{"compound": "A15 Ti3Ir", "space_group": "Pm-3n, no. 223", "system": "ε_[110] = +1.5%, uniaxial", "method": "r2SCAN-L", "strain energy Es [meV/atom]": -1.934, "uniaxial normal stress (compression negative) [GPa]": 0.354}
{"compound": "ordered NiSe1.5S0.5", "space_group": "C2/m, no. 12", "system": "under biaxial strain of +0.75% in the (010) plane", "method": "rev-vdW-DF2", "cell volume per atom [A^3/atom]": 17.4}
{"compound": "Mg2Pb2SnSe5", "space_group": "I4/mmm, no. 139", "system": "under 4 GPa", "method": "HSE06 hybrid DFT", "calculated direct gap Eg,dir [eV]": 0.320}
{"compound": "MoAu4", "space_group": "C2/m", "method": "DFT (PBEsol)", "density of states within about 0.4 eV of the Fermi energy [states/eV per atom]": 0.828, "largest atomic spin magnetic moment [Bohr magnetons]": 1.304}
{"compound": "Ti2NiZn5", "space_group": "I4/mmm, no. 139", "system": "under biaxial strain of +0.5% in the (110) plane", "method": "r2SCAN+rVV10", "cell volume per atom [A^3/atom]": 13.7}
{"compound": "zircon-type LuVO4", "space_group": "I41/amd", "system": "+3% biaxial strain in the (001) plane", "method": "r2SCAN meta-GGA", "cell volume per atom [A^3/atom]": 13.4, "lab value": "unstrained LuVO4 (I41/amd): volume 12.80 Å³/atom (298 K, diffraction)"}
{"compound": "PtNb2S6", "space_group": "C2/m, no. 12", "system": "under biaxial strain of -1.2% in the (001) plane", "method": "r2SCAN+D3(BJ)", "calculated bandgap energy [eV]": 0.00}
{"compound": "Co3Cu3Al2", "space_group": "Amm2, no. 38", "system": "under biaxial strain of +1.5% in the (001) plane", "method": "DFT (PBEsol)", "density of states within about 0.2 eV of the Fermi energy [states/eV per atom]": 0.921, "spin polarization near the Fermi level [%]": -52.65, "largest atomic spin magnetic moment [Bohr magnetons]": 0.991, "strain energy Es [meV/atom]": 4.393, "direction-averaged in-plane stress σip (positive for tension) [GPa]": 4.257}
{"compound": "LuSeCl", "space_group": "Pmmn", "method": "r2SCAN+D3(BJ)", "ΔHf [eV atom⁻¹]": -2.32}
{"compound": "CsMg4SbAs2", "space_group": "P4/mmm, no. 123", "method": "MACE-MPA-0+D3(BJ) (machine-learned potential)", "ΔHf [eV atom⁻¹]": -0.55}
{"compound": "RbYIn2Cl6", "space_group": "R3", "method": "WC", "calculated bandgap energy [eV]": 3.72}
{"compound": "Hf3Rh2AuAl3", "space_group": "P-62m", "method": "SevenNet-0 (machine-learned potential)", "remark": "doubtful: it relaxed to a cell whose proportions differ from the given one's by over 8%", "isotropic shear modulus μ (Hill approximation) [GPa]": 33.41, "Hill-averaged Young's modulus [GPa]": 93.53, "single-crystal elastic constant C11 [GPa]": 213.2, "single-crystal elastic constant C12 [GPa]": 156.4, "single-crystal elastic constant C13 [GPa]": 132.2, "single-crystal elastic constant C33 [GPa]": 163.4}
{"compound": "Co6HfGe4", "space_group": "P-6m2", "method": "r2SCAN meta-GGA", "calculated density [g/cc]": 9.862, "average nearest-neighbor distance [angstrom]": 2.356, "unit cell dimension a [angstrom]": 6.691, "lattice parameter c [angstrom]": 3.573, "mean radius of the first coordination shell around the cobalt site [angstrom]": 2.489}
{"compound": "PWO", "space_group": "I41/a, no. 88", "system": "using the CaWO4 cell parameters", "method": "LC-ωPBE", "calculated bandgap energy [eV]": 8.02, "lab value": "unstrained PbWO4 (scheelite, I41/a): band gap 3.9 eV"}
{"compound": "NbSn2Te6", "space_group": "C2/m, no. 12", "method": "SevenNet-l3i5 (machine-learned potential)", "remark": "doubtful: it includes the strain energy of another functional's geometry", "ΔHf [eV atom⁻¹]": -0.19}
{"compound": "Pb2LaBiO6", "space_group": "C2/m, no. 12", "method": "r2SCAN meta-GGA", "isotropic shear modulus μ (Hill approximation) [GPa]": 40.11, "Hill-averaged Young's modulus [GPa]": 104.0, "Hill-averaged Poisson ratio": 0.296, "isotropic aggregate VP [km/s]": 4.006}
{"compound": "Zn3CuS4", "space_group": "P-43m, no. 215", "system": "ε_[111] = +2%, uniaxial", "method": "HSE06 hybrid DFT", "density of states within about 0.2 eV of the Fermi energy [states/eV per atom]": 0.446}
{"compound": "TaNbIr", "space_group": "Fmmm, no. 69", "method": "r2SCAN-L", "density of states within about 0.2 eV of the Fermi energy [states/eV per atom]": 0.857}
{"compound": "LiH3NCl", "space_group": "P21, no. 4", "method": "MACE-MPA-0+D3(BJ) (machine-learned potential)", "isotropic shear modulus μ (Hill approximation) [GPa]": 7.03, "Hill-averaged Young's modulus [GPa]": 18.87, "Hill-averaged Poisson ratio": 0.342, "isotropic aggregate VP [km/s]": 4.578, "transverse wave speed cT in a polycrystalline solid [km/s]": 2.245, "Debye temperature from elastic wave velocities [K]": 329.8}
{"compound": "Rh4GaGe3", "space_group": "R3, no. 146", "method": "SevenNet-l3i5 (machine-learned potential)", "ΔHf [eV atom⁻¹]": -0.57}
{"compound": "Cu3SbSe4", "space_group": "I-42m, no. 121", "method": "AM05", "density of states within about 0.2 eV of the Fermi energy [states/eV per atom]": 0.390}
{"compound": "In2Al5P3As4", "space_group": "R3m", "system": "at 1 GPa", "method": "r2SCAN meta-GGA", "relative volume variation [%]": -1.280}
{"compound": "Sr2CrTaO6", "space_group": "I4/m", "method": "DFT (PBEsol)", "remark": "not the ground state", "threshold energy for strong absorption (10 per micrometer) [eV]": 2.866, "reflectance (589 nm) [%]": 20.77, "RI at 589 nm": 2.674, "imaginary part of the refractive index at 589 nm": 0.041, "RI at 193 nm": 1.881, "imaginary part of the refractive index at 193 nm": 1.377}
{"compound": "K2PdO2", "space_group": "Immm, no. 71", "method": "r2SCAN meta-GGA", "bulk modulus K [GPa]": 64}